DFT results

| compound | space group | functional | result | experiment |
|---|---|---|---|---|
| tetragonal rubidium tungsten bromide Rb₂WBr₆ | I4/mmm | DFT-r2SCAN | net magnetic moment μ 0.0 μ_B/atom | - |
| rhombohedral LiBaCa₃C₆N₃ | R3m | PET-MAD, harmonic (on a structure that the potential relaxed and DFT didn't) | frequency of the softest zone-centre optic mode with a machine-learning interatomic potential (negative when imaginary) 89 cm-1; highest Γ-point phonon frequency without LO-TO splitting (machine-learning potential) 1877 cm-1; MLIP-predicted frequency of the softest cell-doubling mode (negative for an unstable mode) 60 cm-1; largest imaginary phonon frequency from a machine-learning potential (given as negative, 0 if none) 0 cm-1; highest phonon wavenumber calculated with a machine-learning force field 1943 cm-1; average vibrational frequency calculated with a machine-learned force field 474 cm-1 | - |
| tetragonal intermetallic Zr₂MnCo₄Al | I4₁/amd | DFT-PBE | net magnetic moment μ 0.8 μ_B/atom | - |
| rhombohedral calcium manganese fluoride CaMnF₆ | R-3 | r²SCAN+U | formation energy per atom -3.2 eV/atom | - |
| trigonal rubidium sulfide RbS | P3₁21 | r²SCAN+rVV10 | volume per atom 35 Å3/atom | RbS (R-3m): volume 39.38 Å³/atom (diffraction) |
| tetragonal cesium silver vanadium sulfide CsAg₂VS₄ | I-42m | DFT-PBE | density 4.26 g/cc; E_hull (compound itself excluded from the hull) 79 meV/atom; cohesive energy per atom 3.56 eV/atom | - |
| tetragonal magnesium zinc beryllium telluride MgZn₂BeTe₄ | I-42m | DFT-HSE06 | computed E_g^dir 2.75 eV | - |
| tetragonal strontium lanthanum fluoride SrLaF₅ | P4/mmm | r²SCAN+rVV10 | volume per atom 14 Å3/atom | - |
| tetragonal ordered Ge₀.₁₂₅Si₀.₈₇₅ | I-42m | DFT-PBE | computed E_g^dir 0.70 eV | - |
| NiRhHg4 | P4/mmm | DFT-r2SCAN | density 13.05 g/cc; cohesive energy per atom 1.98 eV/atom; total DOS at the Fermi energy 0.37 per eV per atom | - |
| orthorhombic barium nickel sulfide BaNiS₂ | Cmcm | DFT-r2SCAN | largest site-resolved magnetic moment 1.18 μB; magnetic polarization J 0.00 T; absolute spin polarisation at the Fermi level 0.0 %; energy of the lowest non-ferromagnetic order relative to the ferromagnetic state -106.9 meV per magnetic atom | - |
| KCaI3 | Cmcm | DFT-HSE06 | computed E_g^dir 4.77 eV | - |